Computed values

We ran DFT-LDA on ZrTi4Nb3N8 [R3m, rhombohedral] (at 20 GPa) and found that its volume is 9.3 Å³/atom.

We ran DFT (PBE) on HfWO5 [Pmn21, orthorhombic] and found that its volume is 14.5 Å³/atom.

When NbMo3N4 [C2/m, monoclinic] (-0.5% biaxial strain in the (010) plane) is calculated with DFT (PBE), the volume is 10.2 Å³/atom.

We ran CHGNet 0.3.0+D3(BJ) (machine-learned potential) on ordered MoSe0.5Te1.5 [P3m1, trigonal] (-1.5% biaxial strain in the (0001) plane) and found that its volume is 22.7 Å³/atom.

We ran MACE-MPA-0 (machine-learned potential) on WNb6 [Fmmm, orthorhombic] (+2.4% uniaxial strain along [100]) and found that its volume is 18.1 Å³/atom.

When TiMo3CN3 [P3m1] (-1.6% biaxial strain in the (0001) plane) is calculated with PET-OMAD-S (machine-learned potential), the volume is 9.6 Å³/atom.

We ran PET-OMat-S+D3(BJ) (machine-learned potential) on ordered W0.5Mo0.5S2 [P-6m2, hexagonal] (+2% biaxial strain in the (0001) plane) and found that its volume is 18.1 Å³/atom.

We ran DFT-LDA on MnHg [Pm-3m, cubic] and found that its volume is 16.0 Å³/atom. Measurements on it find a volume of 18.38 Å³/atom (diffraction).

When Mn3AgN [P-4m2] (-0.5% biaxial strain in the (001) plane) is calculated with MACE-MPA-0 (machine-learned potential) (remark: doubtful), the volume is 12.3 Å³/atom. In the lab, unstrained Mn3AgN (Pm-3m) shows a volume of 12.99 Å³/atom (diffraction).

We ran DFT-LDA on CdZnGe4O10 [Amm2, orthorhombic] (-2.4% biaxial strain in the (001) plane) (remark: doubtful: it relaxed to a cell whose proportions differ from the given one's by over 8%) and found that its volume is 10.7 Å³/atom.

When Nb2IrCo5 [Amm2, orthorhombic] is calculated with DFT-LDA, the volume is 12.0 Å³/atom.

When NaSrHfBiO6 [F-43m, cubic] is calculated with DFT (PBEsol), the volume is 13.9 Å³/atom.

We ran PET-OMat-S (machine-learned potential) on Cd7Ge [P4/mmm] and found that its volume is 22.6 Å³/atom.

We ran rSCAN on HfV3Si8 [Amm2, orthorhombic] (+1.5% uniaxial strain along [001]) and found that its volume is 13.9 Å³/atom.

We ran PET-MAD-S 1.6 (machine-learned potential) on Ge5Si [P3m1, trigonal] (+2% biaxial strain in the (0001) plane) and found that its volume is 23.1 Å³/atom.

When La3HgN [Pm-3m, cubic] (at 1 GPa) is calculated with PBE+D3, the volume is 25.5 Å³/atom.

When HfSi4C5 [P3m1, trigonal] is calculated with DFT (PBEsol), the volume is 11.3 Å³/atom.

When BaVOF4 [Fdd2] is calculated with PBE+U, the volume is 15.1 Å³/atom. In the lab, it shows a volume of 14.40 Å³/atom (diffraction).

We ran PET-OMat-S+D3(BJ) (machine-learned potential) on Hg2NBr [R3m] (at 8 GPa) and found that its volume is 21.1 Å³/atom.

We ran MACE-MPA-0 (machine-learned potential) on HfSi5N8 [R-3m, rhombohedral] and found that its volume is 9.3 Å³/atom.

When KLaSiS4 [P21/m, monoclinic] (-0.5% uniaxial strain along [100]) is calculated with DFT (PBEsol), the volume is 25.0 Å³/atom.

We ran AM05 on MoAl5 [P6322, hexagonal] and found that its volume is 15.1 Å³/atom. As measured, MoAl5 (P6322) has a volume of 15.43 Å³/atom (diffraction).

When ZrTi2Hf2N5 [R3m, rhombohedral] is calculated with r2SCAN meta-GGA, the volume is 10.9 Å³/atom.

When Nb4AlC3 [P63/mmc, hexagonal] (-1.5% biaxial strain in the (11-20) plane) is calculated with DFT (PBE), the volume is 12.7 Å³/atom.

When GaBS2 [P-6m2, hexagonal] (+1.2% biaxial strain in the (0001) plane) is calculated with rev-vdW-DF2, the volume is 17.6 Å³/atom.

When rhombohedral bismuth ferrite (-0.8% uniaxial strain along [0001]) is calculated with PET-OMat-S (machine-learned potential) (remark: not the ground state), the volume is 12.9 Å³/atom. Experimentally, unstrained BiFeO3 (R3c) has a volume of 12.40 Å³/atom (10 K, diffraction).

We ran PET-OMat-S (machine-learned potential) on NiFe [P4/nmm, tetragonal] (+1% biaxial strain in the (110) plane) and found that its volume is 11.2 Å³/atom. Measurements on unstrained NiFe (P4/mmm) find a volume of 11.49 Å³/atom (diffraction).

We ran r2SCAN meta-GGA on zinc blende cadmium telluride [F-43m, cubic] (remark: doubtful) and found that its volume is 35.3 Å³/atom. Measurements on it find a volume of 34.01 Å³/atom (diffraction).

When In3GaAs2Sb2 [R3m, rhombohedral] (-0.5% uniaxial strain along [11-20]) is calculated with DFT (PBE), the volume is 31.4 Å³/atom.

When 2H-tungsten diselenide [P63/mmc, hexagonal] (at 4 GPa) is calculated with GFN1-xTB (tight binding), the volume is 17.7 Å³/atom. As measured, WSe2 (P63/mmc) at ambient pressure has a volume of 20.26 Å³/atom (diffraction).

We ran DFT-LDA on ordered Al0.5In0.5N [R-3m, rhombohedral] and found that its volume is 10.2 Å³/atom.

We ran DFT (PBE) on LuCo2B [P6222] and found that its volume is 12.7 Å³/atom.